[HSE06] CsRb3Ge2Cl6Br2 [Amm2]: formation energy = -1.51 eV atom⁻¹
[HSE06+D3(BJ)] LaAt3 [Cmcm] (remark: doubtful: it includes the strain energy of another functional's geometry): formation energy = -1.80 eV atom⁻¹
[rev-vdW-DF2] Ga5AlN3Sb3 [Cm] (remark: doubtful: it includes the strain energy of another functional's geometry): formation energy = -0.11 eV atom⁻¹
[PBEsol] TiNi2 [P6_3/mmc]: formation energy = -0.38 eV atom⁻¹
[PET-OMat-S (machine-learned potential)] La3ZnIn2 [P4/mmm]: formation energy = -0.46 eV atom⁻¹
[rVV10] TaNi2Te3 [P21/m], sheet, 1 layer: formation energy = -0.18 eV atom⁻¹
[PET-OMat-S (machine-learned potential)] Cs2ZnSnSe4 [I-42m]: formation energy = -0.84 eV atom⁻¹
[HSE06] Nb2TaVGe4Sb4 [I4mm] (remark: doubtful: it includes the strain energy of another functional's geometry): formation energy = -0.35 eV atom⁻¹
[r²SCAN+SOC] YScSb [P4/nmm]: formation energy = -1.03 eV atom⁻¹
[LAK] HfTiZr6Pd4 [I4mm] (remark: doubtful: it includes the strain energy of another functional's geometry): formation energy = -0.39 eV atom⁻¹
[HSE06] SnPb5O8 [P-1] (remark: doubtful: it includes the strain energy of another functional's geometry): formation energy = -1.15 eV atom⁻¹
[PBEsol] Al3InGa6P10 [P1]: formation energy = -0.43 eV atom⁻¹
[WC] YZn3N3 [P6_3/mmc] (remark: doubtful: it includes the strain energy of another functional's geometry): formation energy = -0.55 eV atom⁻¹
[LDA] FeGeOS [P2_12_12_1] (remark: doubtful: it includes the strain energy of another functional's geometry): formation energy = -0.82 eV atom⁻¹
[PBEsol] Sc3CP [Cmcm]: formation energy = -0.98 eV atom⁻¹
[HSE06] Zn5CdSnO8 [Immm]: formation energy = -1.37 eV atom⁻¹
[TM] SrY2F8 [C2] (remark: doubtful: it includes the strain energy of another functional's geometry): formation energy = -4.18 eV atom⁻¹
[PBEsol] ZrTe2 [C2/m]: formation energy = -0.89 eV atom⁻¹; vs lab value: ZrTe2 (P-3m1): formation enthalpy = -294.1 kJ/mol, or -1.016 eV/atom (powder, 298.15 K, fluorine combustion calorimetry)
[PBEsol] PtInF6 [C2/m] (remark: doubtful: it includes the strain energy of another functional's geometry): formation energy = -1.69 eV atom⁻¹
[r²SCAN+rVV10] Sc5Co4Pd [P4/mmm]: formation energy = -0.38 eV atom⁻¹
[r²SCAN+SOC] Ti4TaRu5 [P4/mmm] (remark: doubtful: it includes the strain energy of another functional's geometry): formation energy = -0.76 eV atom⁻¹
[SevenNet-0 (machine-learned potential)] SrZrO3 [C2/c]: formation energy = -3.18 eV atom⁻¹; vs lab value: SrZrO3 (Pnma): formation enthalpy = -1767.3 kJ/mol (298 K)
[SevenNet-l3i5+D3(BJ) (machine-learned potential)] Mg4ZnCd5Se8Te2 [Cm]: formation energy = -0.74 eV atom⁻¹
[r2SCAN] Sb2CrS6 [C2/m] (remark: doubtful: it includes the strain energy of another functional's geometry): formation energy = -0.43 eV atom⁻¹
[LDA] VW [P4/nmm] (remark: doubtful: it includes the strain energy of another functional's geometry): formation energy = -0.05 eV atom⁻¹
[OFR2] MgZn2-type KAg2 (remark: doubtful: it includes the strain energy of another functional's geometry): formation energy = 0.04 eV atom⁻¹
[HSE06] Ti8Co3Ni [C2/m] (remark: doubtful): formation energy = -0.32 eV atom⁻¹
[PBEsol+SOC] Be2Re [P6_3/mmc] (remark: doubtful: it includes the strain energy of another functional's geometry): formation energy = -0.36 eV atom⁻¹
[r2SCAN] BaGa2Si2 [Cmcm]: formation energy = -0.38 eV atom⁻¹
[r2SCAN] KTl2F7 [Cmmm]: formation energy = -2.25 eV atom⁻¹
[MACE-MPA-0 (machine-learned potential)] ordered CdS0.75Se0.25 [Pmmm]: formation energy = -0.50 eV atom⁻¹
[PBEsol] Cd4Au4In3Sn [P-43m]: formation energy = -0.21 eV atom⁻¹